| Crystal | Space group | System | Theory | Remark | Result | experimental value |
|---|---|---|---|---|---|---|
| ordered W0.5Mo0.5Al5 | P312 | biaxially strained by +2% in the (0001) plane | DFT-PBE | - | density of states within about 0.4 eV of the Fermi energy 0.206 states/eV per atom | - |
| C2 Ta1 Zr1 | R-3m | -1% uniaxial deformation along [0001] | DFT-PBEsol | - | avg. transverse strain εT 0.251 % | - |
| O5 Ta2 | Cmmm | -2% uniaxial deformation along [010] | DFT-r2SCAN | - | calculated Eg 2.5 eV | unstrained O5 Ta2 (phase not stated): band gap = 3.9 eV |
| Ge1 Ir1 Pt1 Si1 | Pmn2_1 | - | DFT-PBEsol | - | cell volume per atom 15 A^3/atom | - |
| B20 RhSi | P213 | - | DFT-PBEsol | - | longitudinal wave speed cL in a polycrystal 6.624 km/s; isotropic aggregate VS 3.345 km/s; θD from elastic constants 477.9 K | - |
| Pt1 Si1 Zr1 | F-43m | - | rVV10 | - | cell volume per atom 20 A^3/atom | Pt1 Si1 Zr1 (Pnma): volume = 16.17 Å³/atom (295 K, diffraction) |
| rutile-type RuO2 | - | biaxially strained by -1% in the (001) plane | DFT (LDA) | - | density of states within about 0.2 eV of the Fermi energy 0.532 states/eV per atom; ΔE vs. the undeformed cell 2.919 meV atom⁻¹; direction-averaged in-plane stress σip (positive for tension) -4.792 GPa | - |
| S3 Se3 Sn2 V1 | P3m1 | -3% biaxial strain in (0001), no Poisson relaxation | PBE+D3(BJ) | - | net spin moment 0.1 μB per atom | - |
| t-ZrO2 | - | biaxially strained by +3% in the (001) plane | DFT-PBE | - | ΔE vs. the undeformed cell 31.56 meV atom⁻¹; direction-averaged in-plane stress σip (positive for tension) 14.29 GPa | - |
| ordered Si2.5Ge0.5C2 | P3m1 | - | DFT-PBEsol | - | cell volume per atom 12 A^3/atom | - |
| SiGe | Pm | - | DFT-HSE06 | - | calculated minimum direct band gap 0.931 eV | - |
| Br1 N1 Ti2 | P-6m2 | - | PET-OMat-S (machine-learned potential) | without LO-TO splitting | highest Γ-point phonon frequency 426 1/cm | - |